Relaxed structures from a DFT study of Ta on La's site in La2O3 (P-3m1)

They can include metastable forms and reference structures, such as a clean host or a free molecule. Learned potentials proposed many of the starting structures, and made any amorphous part.

A periodic cell (La23O36Ta), relaxed in r2SCAN with forces of up to 0.22 eV/Å left:
60
Lattice="7.8705 0 -6.1266 -3.9353 6.8161 -6.1266 3.9353 6.8161 6.1266" pbc="T T T"
O 5.913 5.717 -8.366
O 1.933 5.841 -8.342
O 3.872 9.044 -8.309
La 3.923 4.572 -7.658
La 5.871 7.978 -7.643
La 1.972 8.017 -7.539
O 5.633 3.659 -6.263
O 5.904 10.195 -6.265
O 2.016 3.505 -6.151
O 2.084 10.214 -6.164
O -0.102 6.813 -6.075
O 3.946 6.87 -6.106
O 7.815 6.731 -6.042
La -1.998 5.588 -4.682
La 4.097 2.334 -4.581
La 5.865 5.733 -4.649
La -0.081 9.034 -4.556
La 3.934 9.113 -4.598
La 7.903 9.075 -4.628
La 6.02 12.677 -4.632
La 1.956 5.633 -4.542
Ta 8.263 2.503 -4.254
O 6.347 1.457 -4.135
O 7.703 4.371 -4.002
O -2.23 7.881 -4.033
O 7.831 11.336 -3.967
O 4.036 11.404 -4.009
O 0.001 4.518 -3.936
O 3.95 4.592 -3.851
O 1.966 7.915 -3.943
O 5.896 7.997 -3.944
O 9.788 5.75 -2.258
O 2.001 12.475 -2.264
O 0.021 2.259 -2.196
O 0.044 8.953 -2.201
O 3.941 9.121 -2.162
O 7.913 9.07 -2.214
O 3.934 2.305 -2.072
O 5.99 5.726 -2.133
O 1.967 5.591 -2.016
La -0.047 11.323 -1.601
La 3.974 11.399 -1.557
La 1.923 1.065 -1.499
La -0.124 4.518 -1.461
La 7.962 4.48 -1.502
La 4.079 4.622 -1.471
La 2.015 7.917 -1.48
La 5.941 8.007 -1.504
La 9.881 7.972 -1.471
O 0.001 13.276 -0.211
O 4.033 6.86 -0.073
O 1.954 10.212 0.008
O 8.048 6.955 0.101
O 1.536 3.152 0.395
La 1.914 5.627 1.525
La 5.99 5.718 1.471
La 3.979 9.076 1.5
O 3.984 4.541 1.985
O 2.011 7.928 2.112
O 5.987 7.99 2.155

A periodic cell (La23O36Ta, charge -1, atomic moments summing to 0.5 μB), relaxed in r2SCAN with forces of up to 0.12 eV/Å left:
60
Lattice="7.8705 0 -6.1266 -3.9353 6.8161 -6.1266 3.9353 6.8161 6.1266" pbc="T T T"
O 1.909 5.833 -8.358
O 5.977 5.802 -8.395
La 3.957 4.6 -7.628
La 5.906 7.929 -7.568
La 2.051 8.062 -7.564
O 4.037 9.174 -7.059
O 5.759 3.763 -6.271
O 1.992 3.452 -6.157
O 7.851 6.7 -6.08
O 3.985 6.558 -6.047
O -0.159 6.904 -6.031
O 6.28 10.407 -5.988
O 6.12 1.275 -4.903
La 3.881 2.314 -4.699
La 5.865 5.624 -4.662
La -1.986 5.711 -4.655
La -0.065 9.149 -4.672
La 6.018 12.428 -4.665
La 1.942 5.68 -4.63
La 3.96 9.071 -4.646
La 7.907 9.112 -4.587
Ta 7.674 2.2 -4.301
O 7.936 4.108 -4.033
O -0.021 4.509 -3.989
O 3.864 4.499 -3.96
O 1.973 7.988 -4.039
O 5.912 7.965 -3.995
O -2.388 8.235 -3.987
O 3.983 11.33 -4.041
O 7.93 11.353 -3.856
O 4.031 2.122 -2.339
O 5.951 5.685 -2.268
O 2.057 12.504 -2.254
O -0.021 2.242 -2.181
O 1.912 5.721 -2.225
O 9.76 5.678 -2.199
O -0.049 8.986 -2.23
O 7.91 9.04 -2.115
O 3.932 9.097 -2.123
La 3.925 4.509 -1.559
La 1.961 7.938 -1.564
La 3.963 11.384 -1.58
La 1.978 1.147 -1.523
La -0.027 4.512 -1.498
La 7.834 4.596 -1.461
La 5.926 7.929 -1.546
La 0.035 11.344 -1.52
La 9.875 7.93 -1.441
O 2.282 3.476 -0.203
O 7.731 6.717 -0.075
O 0.167 13.278 -0.117
O 5.594 3.514 0.031
O 3.89 6.766 -0.018
O 1.94 10.23 -0.007
La 1.98 5.65 1.485
La 5.883 5.673 1.479
La 3.903 9.083 1.475
O 1.99 7.904 2.147
O 5.879 7.984 2.103
O 3.898 4.571 2.205

A periodic cell (La23O36Ta, charge -1, atomic moments summing to 0.6 μB), relaxed in r2SCAN:
60
Lattice="7.8705 0 -6.1266 -3.9353 6.8161 -6.1266 3.9353 6.8161 6.1266" pbc="T T T"
O 6.004 5.782 -8.411
O 1.903 5.733 -8.334
La 3.964 4.571 -7.664
La 5.751 7.944 -7.705
La 1.974 7.949 -7.649
O 3.872 9.145 -7.052
O 5.689 3.651 -6.295
O 2.011 3.407 -6.134
O 4.03 6.515 -6.08
O 0.066 6.879 -6.15
O 7.81 13.416 -6.086
O 7.895 6.568 -5.985
O 6.129 10.437 -6.007
La 3.882 2.328 -4.666
La 5.887 5.59 -4.683
La -2.002 5.674 -4.652
La 0.043 9.205 -4.661
La 1.966 5.693 -4.644
La 3.977 9.105 -4.646
La 7.885 9.061 -4.618
La 5.995 12.491 -4.607
Ta 7.883 2.015 -4.383
O -2.111 8.159 -4.298
O 6.06 1.397 -4.17
O -0.014 4.52 -4.034
O 5.893 7.934 -4.011
O 2.001 8.014 -4.012
O 3.925 11.354 -3.965
O 7.91 3.888 -3.919
O 3.901 4.526 -3.932
O 7.944 11.29 -3.916
O 6.022 5.672 -2.259
O 3.984 2.225 -2.236
O 0.008 2.263 -2.199
O 1.908 5.749 -2.242
O 9.736 5.682 -2.196
O -0.089 8.999 -2.177
O 7.88 9.015 -2.182
O 3.941 9.078 -2.098
O 1.991 12.56 -2.096
La 5.928 7.934 -1.558
La 1.95 7.959 -1.556
La 1.987 1.209 -1.451
La 0 4.523 -1.504
La 3.932 4.585 -1.525
La 9.872 7.967 -1.464
La -0.024 11.355 -1.456
La 3.931 11.377 -1.52
La 7.87 4.596 -1.373
O 2.246 3.626 -0.135
O 3.918 6.763 0.008
O 7.885 6.801 0.011
O 1.915 10.21 -0.026
O 5.599 3.664 0.11
La 1.955 5.614 1.509
La 3.923 9.07 1.485
La 5.866 5.702 1.566
O 1.992 7.916 2.158
O 5.897 7.998 2.173
O 3.916 4.587 2.302
